Compound	Space group	Case	Method	Remark	Result	experiment
MgPb4S4Se	Cm	-	PBEsol	-	calculated widest gap near the Fermi level 0.208 eV; calculated gap between filled and empty levels 0.208 eV	-
CaPb4S5	#87	Ca_Pb[0] center, 40-atom cell	DD-RSH-CAM	-	calculated widest gap near the Fermi level 1.728 eV; calculated gap between filled and empty levels 1.728 eV	-
TaNbV2O10	#1	-	DSH	-	calculated widest gap near the Fermi level 4.515 eV; calculated gap between filled and empty levels 4.515 eV	-
Cd8S3Se3Te2	#6	-	HSE06	-	calculated widest gap near the Fermi level 1.285 eV; calculated gap between filled and empty levels 1.285 eV	-
Rb2CdFCl3	#71	-	GW (G₀W₀@r²SCAN)	-	calculated widest gap near the Fermi level 6.167 eV; calculated gap between filled and empty levels 6.167 eV	-
MgB4	#62	Co_B center (4-fold site), 1 in 32	r2SCAN	-	calculated widest gap near the Fermi level 0.328 eV; calculated gap between filled and empty levels 0.328 eV	-
Al2GeSe	#122	P_Se center, 1 in 10	HSE06	-	calculated widest gap near the Fermi level 1.738 eV; calculated gap between filled and empty levels 0.000 eV	-
ScSbSeTe2	P1	neutral Sc vacancy (site 3 of 3), 30-atom cell	HSE06+D3(BJ)	doubtful: the cell, or its vacuum, may be too small for this result	calculated widest gap near the Fermi level 0.741 eV	-
MgB2GeO6	#148	Sb_Mg center, 14.3% Sb	HSE06	-	calculated widest gap near the Fermi level 4.487 eV; calculated gap between filled and empty levels 0.000 eV	-
Sr2RuTlO6	C2/m	Ba substituting for Sr, 1 in 6	HSE06	not the ground state	calculated widest gap near the Fermi level 1.384 eV; calculated gap between filled and empty levels 1.384 eV; net spin moment of the cell 7 μB; largest spin moment on one atom 2.170 μB	-
CuMnGaS3	#1	-	DD-RSH-CAM	-	calculated widest gap near the Fermi level 2.398 eV; calculated gap between filled and empty levels 2.398 eV; largest spin moment on one atom 4.441 μB	-
Ag3AsO4	#2	V_O[0] center (site 3 of 4), 32-atom cell	HSE06	-	calculated widest gap near the Fermi level 1.985 eV; calculated gap between filled and empty levels 1.985 eV	Ag3AsO4 (P-43n): optical gap = 1.55 eV (from a Tauc plot for direct transitions, at an unstated temperature, by diffuse reflectance, on a powder)
TlGe3SbTe5	Cm	I substituting for Te (site 3 of 5), 1 in 15	HSE06	-	calculated widest gap near the Fermi level 0.275 eV; calculated gap between filled and empty levels 0.000 eV	-
Ba3Mg2Cu2Sb4	#164	V_Ba[0] center (9-fold site), 44-atom cell	B3LYP	doubtful: the k-mesh, or the interpolation on it, may be too coarse	calculated widest gap near the Fermi level 0.650 eV	-
Sn2PtS6	-	neutral S vacancy (next to 1 Pt and 2 Sn) in a sheet, 27-atom cell	HSE06	-	calculated widest gap near the Fermi level 1.754 eV; calculated gap between filled and empty levels 1.754 eV	-
CdZn2Te3	#20	-	GW (G₀W₀@PBEsol)	-	calculated widest gap near the Fermi level 1.785 eV; calculated gap between filled and empty levels 1.785 eV	-